Computed values

Crystal	Symmetry	System	Method	Remark	Result	lab value
rhombohedral P2S6V	R3, no. 146	nanosheet, 2 layers thick	rVV10	-	maximum spin magnetic moment on a single atom 1.170 Bohr magnetons	-
rhombohedral CHf2Sb	R-3m, no. 166	point defect Si_{Sb}, on 1 of 7 sublattice sites	DFT-r2SCAN	-	lattice parameter a 3.409 Å; unit-cell parameter c 20.68 Å; average distance from the impurity site to the 12 nearest atoms 3.162 Å; per-atom volume change ΔV/V_0 -1.454 %	-
triclinic CdIn2SeTe3	P1, no. 1	point defect V_{In}× (site 1 of 2), 35-atom supercell, referenced to the pure elements	BEEF-vdW	doubtful: it includes the strain energy of another functional's geometry	E_f 2.5 eV	-
SiBi3S6	Cmc21	Ga substituting for Si, 1 in 4	DFT-r2SCAN	-	average DOS within approximately ±0.4 eV of the Fermi level 0.311 states/eV per atom	-
rhombohedral O2ScSn	R-3m, no. 166	point defect Sn_{i}×, 28-atom supercell, referenced to the pure elements	r2SCAN+SOC	doubtful: it includes the strain energy of another functional's geometry	E_f 3.7 eV	-
(100)-oriented tetragonal Cs2SnTe4Zn surface	I-42m, no. 121	4.5 Å thick film	DFT-PBEsol	-	specific surface energy 0.2 J/m²	-
(10-10)-oriented trigonal Ir3Sc2Zn surface	P-3m1, no. 164	11.5 Å thick film	DFT-r2SCAN	-	average DOS within approximately ±0.2 eV of the Fermi level 0.478 states/eV per atom	-
tetragonal BaFe2Se4	I4/m, no. 87	-	DFT-PBEsol	not the ground state; doubtful	cell volume per atom 22 Å³ per atom	-
HfMn	Fd-3m	Ta substituting for Hf, 1 in 12	DFT-r2SCAN	doubtful	spin polarisation of the electronic states near the Fermi level 6.57 %	-
(010)-oriented monoclinic PbS2Sn surface	C2/m, no. 12	10.3 Å thick film	DFT-PBEsol	doubtful	workfunction 4.1 eV	Sn0.5Pb0.5S (alloy, orthorhombic layered (SnS type), Pnma): work function 4.2 eV (film, (100) face, UPS)
cubic Ba2InO6Sb	Fm-3m, no. 225	point defect Hg_{In}, on 1 of 4 sublattice sites	DFT-r2SCAN	doubtful	net magnetic moment of the simulation cell (spin only) 0.409 Bohr magnetons; maximum spin magnetic moment on a single atom 0.062 Bohr magnetons	-
trigonal C4SiTaZr2	P3m1, no. 156	-	PET-MAD-S 1.6 (machine-learned potential)	-	cell volume per atom 14 Å³ per atom	-
orthorhombic Ge2Sc5Te2	Cmce, no. 64	point defect Sn_{Ge}, on 1 of 8 sublattice sites	r2SCAN+SOC	doubtful: it includes the strain energy of another functional's geometry	ΔE_sub 0.7 eV	-
monoclinic ordered In0.6Al0.4P	Cm, no. 8	-	DFT-r2SCAN	-	computed bandgap 1.7 eV	In0.6Al0.4P (alloy, P63mc): band gap 2.23 eV (nanostructure, 300 K, photoluminescence)
(11-20)-oriented rhombohedral CeCsS2 surface	R-3m, no. 166	4.2 Å thick film	DFT-HSE06	-	maximum spin magnetic moment on a single atom 0.982 Bohr magnetons	-
rhombohedral Al2CoNi2	R-3m, no. 166	-	DFT-PBEsol	-	bulk elastic modulus 165 GPa	-